1. B2Li2O6Zr (R-3m, #166): MACE-MPA-0 (machine-learned potential) lowest optical phonon at the zone centre (negative if imaginary) -162.7 cm⁻¹
2. InNi2PdSb (P3m1, #156), at 7.5 GPa: HSE06 volume 15.5 Å³/atom
3. BeBi4CdPb2 (I-4, #82): r2SCAN (remark: without LO-TO splitting) top optical phonon 414 cm-1
4. CTe2 (Pa-3, #205): B3LYP computed band gap 2.26 eV
5. Al4Co2Fe (I4/mmm, #139): PBEsol lattice constant a 5.618 Å, lattice constant c 5.639 Å, density 5.255 g/cm³, mean distance to the nearest neighbour 2.436 Å
6. Co2CuNb (Fm-3m, #225): PBEsol bulk modulus 233 GPa
7. Rh2TaZn (I4/mmm, #139): r2SCAN phonon-limited resistivity at 300 K 13.8 μΩ cm
8. RbIn2TlSe4 (P-6m2): r2SCAN (remark: without LO-TO splitting) top optical phonon 206 cm-1
9. LiLa2TaS4O2 (P1): MACE-MPA-0 (machine-learned potential) (remark: without LO-TO splitting) top optical phonon 632 cm-1
10. Br3H3S3Ti2Zr (Cm, #8): r²SCAN+D3(BJ) mean electron mass 1.38 m_e
11. double perovskite Ba2NbO6Sc (Fm-3m, #225): HSE06 computed smallest direct gap 4.234 eV
12. HP-clinoenstatite MgO3Si: optPBE-vdW computed smallest direct gap 4.804 eV; vs lab value: MgO3Si (enstatite, Pbca): band gap = 8.8 eV (300 K, normal-incidence specular reflectance)
13. Cs2Se3Sn (Cmcm, #63): PBEsol mean electron mass 0.70 m_e
14. LuAlO3 (R-3c): SevenNet-0 (machine-learned potential) volume 10.1 Å³/atom
15. SeZr (P4/nmm, #129): optB88-vdW computed band gap 0.00 eV
16. Sb2Se2Te (R-3m): r²SCAN+rVV10 (remark: without LO-TO splitting) top optical phonon 195 cm-1
17. AuClRb2 (R-3m, #166): SevenNet-l3i5 (machine-learned potential) elastic constant C44 8.02 GPa, Poisson's ratio (Hill average) 0.322, longitudinal speed of sound in a polycrystal 2.191 km/s, transverse speed of sound in a polycrystal 1.122 km/s, elastic Debye temperature 109.1 K
18. Ta2TiW4 (R-3m, #166): EAM (force field) elastic constant C44 92.77 GPa, Poisson's ratio (Hill average) 0.301, longitudinal speed of sound in a polycrystal 4.703 km/s, transverse speed of sound in a polycrystal 2.511 km/s, elastic Debye temperature 326.9 K
19. GaGeRu4Zn2 (P4/mmm, #123): PBEsol phonon-limited resistivity at 300 K 14.3 μΩ cm
20. CuRu2Zn (P4mm, #99): PET-MAD-S 1.6 (machine-learned potential) bulk modulus 181 GPa
21. Al4As2PSb (I-42m, #121): PBEsol (remark: without LO-TO splitting) top optical phonon 408 cm-1
22. cubic perovskite FeO3Sr (Pm-3m, #221): WC density of states within about 0.4 eV of the Fermi level 0.232 states/eV per atom, spin polarisation near the Fermi level -28.00 %, largest spin moment on one atom 2.671 μB; vs lab value: ordered moment = 2.96 μB (cubic perovskite, single crystal, for Fe, 2 K, single-crystal neutron diffraction)
23. Co2NiSn4 (R-3m, #166): r²SCAN+rVV10 energy of formation 0.00 eV/atom
24. LiNbTe2 (P6_3/mmc, #194): r2SCAN mean electron mass 0.52 m_e